Calculated properties

## Mg2Cd3HgTe6 (space group P-4m2), neutral Mg interstitial, 24-atom cell
HSE06 results
computed width of the largest electronic gap close to EF: 0.423 eV
computed energy of the lowest unoccupied state relative to the highest occupied state: 0.423 eV

## barium tungstate (BaWO4) (space group P21/m, monoclinic), substitutional sulfur on the oxygen site (site 2 of 3), substituted fraction x = 1/16
HSE06 results
computed width of the largest electronic gap close to EF: 3.721 eV
computed energy of the lowest unoccupied state relative to the highest occupied state: 3.721 eV

## magnesia (MgO) (space group Fm-3m, cubic), substitutional gallium on the magnesium site, substituted fraction x = 1/16
LDA results
remark: doubtful: the moment doesn't fit the electron count, so bands are partly filled on this k-mesh
computed width of the largest electronic gap close to EF: 3.670 eV
computed energy of the lowest unoccupied state relative to the highest occupied state: 0.000 eV
experimental value: undoped MgO (rocksalt, Fm-3m): band gap 7.67 eV (direct)

## NaMnSi2O6 (space group C2/c, monoclinic), neutral oxygen vacancy defect (site 1 of 3), cell size N_atoms = 40
PBEsol results
computed width of the largest electronic gap close to EF: 0.296 eV
computed energy of the lowest unoccupied state relative to the highest occupied state: 0.296 eV

## huntite-type ErAl3B4O12, neutral boron vacancy defect (site 1 of 2), cell size N_atoms = 40
HSE06 results
remark: doubtful
computed width of the largest electronic gap close to EF: 2.780 eV
computed energy of the lowest unoccupied state relative to the highest occupied state: 1.338 eV

## AgGeAsO5 (space group C2/c, monoclinic), neutral oxygen vacancy defect (site 2 of 3), cell size N_atoms = 32
RS-DDH results
computed width of the largest electronic gap close to EF: 3.358 eV
computed energy of the lowest unoccupied state relative to the highest occupied state: 3.358 eV

## KNa2ScI6 (space group R3, rhombohedral)
PBEsol results
computed width of the largest electronic gap close to EF: 2.487 eV
computed energy of the lowest unoccupied state relative to the highest occupied state: 2.487 eV

## HfSnPtSe6, substitutional vanadium on the tin site in a sheet, substituted fraction x = 1/4
HSE06 results
remark: doubtful: the moment doesn't fit the electron count, so bands are partly filled on this k-mesh
computed width of the largest electronic gap close to EF: 1.385 eV
computed energy of the lowest unoccupied state relative to the highest occupied state: 0.000 eV
net spin magnetisation per cell: 2 μ_B
highest spin moment of any atom: 1.889 μ_B

## Mn3WO6 (space group R3, rhombohedral), neutral manganese vacancy defect (site 2 of 3), cell size N_atoms = 40
GW (G0W0 from r²SCAN) results
computed width of the largest electronic gap close to EF: 3.038 eV
computed energy of the lowest unoccupied state relative to the highest occupied state: 3.038 eV

## ordered Ga0.875Al0.125Te0.5Se0.5 (space group P3m1, trigonal), substitutional lead on the gallium site (site 5 of 7), substituted fraction x = 1/21
HSE06+D3(BJ) results
computed width of the largest electronic gap close to EF: 0.577 eV
computed energy of the lowest unoccupied state relative to the highest occupied state: 0.000 eV
highest spin moment of any atom: 0.079 μ_B

## FrMnF3 (space group Pm-3m, cubic), neutral fluorine vacancy defect, cell size N_atoms = 30
r2SCAN results
computed width of the largest electronic gap close to EF: 1.790 eV
computed energy of the lowest unoccupied state relative to the highest occupied state: 0.777 eV

## beta-gallium(III) oxide (space group C2/m, monoclinic), substitutional hafnium on the gallium site (6-fold site), substituted fraction x = 1/12
r2SCAN results
computed width of the largest electronic gap close to EF: 2.944 eV
computed energy of the lowest unoccupied state relative to the highest occupied state: 0.000 eV
experimental value: undoped Ga2O3 (C2/m): band gap 4.8 eV

## CuGaW2O8 (space group C2/c), Sn substituting for Ga, 1 in 4
LDA results
computed width of the largest electronic gap close to EF: 0.737 eV
computed energy of the lowest unoccupied state relative to the highest occupied state: 0.000 eV

## ordered AgCd0.5Zn1.5GaS4 (space group P1, triclinic), substitutional germanium on the gallium site (site 2 of 2), substituted fraction x = 1/4
HSE06 results
computed width of the largest electronic gap close to EF: 1.416 eV
computed energy of the lowest unoccupied state relative to the highest occupied state: 0.497 eV
net spin magnetisation per cell: 1 μ_B
highest spin moment of any atom: 0.187 μ_B

## barium indate (Ba2In2O5) (space group C2/m, monoclinic), substitutional potassium on the barium site, K doping level: 25%
HLE17 results
computed width of the largest electronic gap close to EF: 1.405 eV
computed energy of the lowest unoccupied state relative to the highest occupied state: 1.405 eV
experimental value: Ba2In2O5 (Ima2): optical gap 2.94 eV (at an unstated temperature, by diffuse reflectance spectroscopy, on a polycrystal)

## 15R-silicon carbide, substitutional tin on the silicon site (site 3 of 5), substituted fraction x = 1/20
LDA results
computed width of the largest electronic gap close to EF: 1.766 eV
computed energy of the lowest unoccupied state relative to the highest occupied state: 1.766 eV
experimental value: undoped SiC (15R, R3m): band gap 3.0 eV (indirect)